Simulation summary

| Compound | Space group | Case | Theory | Volume per atom [Å^3/atom] | lab value |
|---|---|---|---|---|---|
| Lu₃ZrN₄ | Pm3̄m, no. 221 | - | DFT (r2SCAN) | 12.8 | - |
| Ge₂Sc₂Te₅ | Cm, no. 8 | - | DFT-PBE | 29.5 | - |
| SiC | Pmma, no. 51 | - | PET-OMat-S (machine-learned potential) | 10.8 | SiC (51-layer polytype, R3m): volume 10.34 Å³/atom (diffraction) |
| CdHgSSe | R3m, no. 160 | +2.4% uniaxial strain along [0001] | DFT (LDA) | 26.4 | - |
| GeSSe | P3m1, no. 156 | - | rVV10 | 22.2 | - |
| Fe₂Si₃ | P4̄c2, no. 116 | - | DFT-PBEsol | 11.7 | - |
| IrOTe | P3m1, no. 156 | - | r2SCAN+rVV10 | 16.9 | - |
| TlSnF₃ | Pm3̄m, no. 221 | at 4.5 GPa | DFT-PBEsol | 18.3 | - |